Simulation summary

Formula  Space group  Case  experiment  Theory  Remark  Calculated band gap [eV]
Sc₂InAlO₆  R3  -  -  DFT (LDA)  -  3.8
MgCd₂O₃  P-3m1  +2% isotropic strain within the (0001) plane  -  GW (G0W0 from PBE)  -  1.4
wurtzite ZnTe  P63mc  -  ZnTe (P63mc): band gap = 2.3 eV (nanostructure, micro-photoluminescence of single nanowires at room temperature)  GW (G0W0 from PBE)  -  2.5
InS  P-6m2  -  InS (orthorhombic, Pnnm): band gap = 2.11 eV (single crystal, 10 K, optical absorption)  PBE+D3(BJ)  -  0.7
Mg₄GeSiO₈  C2/m  constrained to the Mg₄SnSiO₈ lattice  -  HSE06@PBE  -  4.5
cubic CsPbBr₃  Pm-3m  -  -  HSE06+D3(BJ)  -  2.1
ZnPbSTe  R3m  -  -  DFT (LDA)  -  0.0
InSb  -  -2% isotropic strain within the (111) plane  unstrained InSb (zincblende, F-43m): band gap = 0.17 eV (300 K)  DFT (LDA)  -  0.0
NbWTi₂O₈  Pm  -  -  RPBE  -  0.0
Sc₂O₃  R3m  -  Sc2O3 (cubic, Ia-3): band gap = 6.0 eV  PBEsol0  -  5.3
3R-CuInO₂  -  -  -  hybrid DFT (HSE06)  -  1.5
TaW₂MoS₈  P-6m2  +1% isotropic strain within the (0001) plane  -  GFN1-xTB (tight binding)  -  0.0
FeNiB₂  Pmc2₁  -1.6% [010] uniaxial strain  -  DFT (LDA)  -  0.0
InTaO₄  Cmmm  -  -  PBE0@PBE  -  5.0
Zn₂SSe  P3m1  ordering with P3m1 symmetry, 25% of pairs unlike  -  HSE06@PBE  -  2.5
BaSrCd₄As₄  P-3m1  P = 0.5 GPa  -  PBE0@PBE  -  1.4
Y₂GaAlO₆  P-6m2  -  -  mBJ  -  5.0
rutile-type MgF₂  -  -  band gap = 12.4 eV (reflectance)  AM05  -  6.9
Pb₂FeNbO₆  Pmm2  FM ordering  PbFe0.5Nb0.5O3 (perovskite, Cm): band gap = 2.67 eV (ceramic)  B3LYP  doubtful: the run may have ended in a false, metastable or unconverged electronic or spin state  0.0
β-Sn₃N₄  P6₃/m  -  Sn3N4 (γ, spinel, Fd-3m): band gap = 1.55 eV  PBE0@PBE  -  2.0
HfO₂  P4₂/nmc  P = 5 GPa  HfO2 (phase not stated) at ambient pressure: band gap = 5.68 eV (approximate value)  HSE06@PBE  -  6.5
trigonal Te  P3₁21  +1% [1-100] uniaxial strain  unstrained Te (hexagonal, P3121): band gap = 0.33 eV  hybrid DFT (HSE06)  -  0.4
IrPdGe₂  Pmc2₁  -  -  rSCAN  -  0.0
zinc-blende CdS  F-43m  -  band gap = 2.4 eV (sphalerite)  HSE06@PBE  -  2.0